Computed values

| formula | space group | system | functional | remark | result | measured |
|---|---|---|---|---|---|---|
| Sn₂AgMgSr | I-4m2 | -1.5% uniaxial strain along [001] | WC | - | calculated bandgap energy 0.00 eV | - |
| Cs₃As | Fm-3m | - | MS0 | - | cell volume per atom 44.4 Å3/atom | Cs3As (P63cm): volume = 46.77 Å³/atom (293 K, diffraction) |
| IrCsS₂ | R3m | - | PET-OMat-S (machine-learned potential) | - | G_Hill 37.14 GPa; modulus of elasticity (Hill average) 94.26 GPa; single-crystal elastic constant C11 141.7 GPa; single-crystal elastic constant C12 44.40 GPa; single-crystal elastic constant C13 36.12 GPa; single-crystal elastic constant C33 103.9 GPa | - |
| GaCd₂NaSe₄ | I-4 | - | PET-OMat-S (machine-learned potential) | - | formation energy from the elements -0.71 eV per atom | - |
| SrMgZrPt2 | I-4m2 | - | PET-OMat-S (machine-learned potential) | - | cell volume per atom 23.0 Å3/atom | - |
| Ru₂BaO₆ | P-31m | - | hybrid DFT (HSE06) | - | calculated bandgap energy 0.00 eV | - |
| Sr2LaNbO6 | C2/m | - | r2SCAN+D3(BJ) | doubtful | effective mass of electrons 0.93 m₀ | - |
| TaRuAl | Imma | - | PET-OMat-S (machine-learned potential) | - | lowest ω_opt(Γ) (< 0 if imaginary) -88.95 cm-1 | - |
| La2Co4Ge3As | Amm2 | - | MACE-MPA-0 (machine-learned potential) | - | bulk modulus B 108 GPa | - |
| AlCoMn₂ | F-43m | +0.5% uniaxial strain along [001] | WC | - | total magnetic moment per atom 1.86 μ_B/atom | unstrained AlCoMn2 (F-43m): saturation moment per atom = 0.4875 μB (polycrystal, 5 K, SQUID) |
| BaPdZn2 | R-3m | +2.4% biaxial strain in the (0001) plane | DFT (LDA) | - | DOS near EF (about ±0.2 eV) 0.573 states/eV per atom; mean Fermi velocity ⟨vF⟩ 5.133 10⁵ m/s; strain energy Es 12.50 meV atom⁻¹; mean in-plane normal stress in the tension-positive convention 3.677 GPa | - |
| SnSi3 | P-4m2 | at 0.5 GPa | PBEsol on HSE06 bands + spin-orbit coupling | doubtful | μn (directional avg., T = 300 K) 1910 cm² V⁻¹ s⁻¹; basal-plane electron mobility at 300 K 1326 cm² V⁻¹ s⁻¹; c-axis electron mobility μn (300 K) 3077 cm² V⁻¹ s⁻¹; direction-averaged hole drift mobility at 300 K 3421 cm² V⁻¹ s⁻¹; hole mobility perpendicular to the c axis at 300 K 3448 cm² V⁻¹ s⁻¹; hole mobility along the c axis at 300 K 3369 cm² V⁻¹ s⁻¹ | - |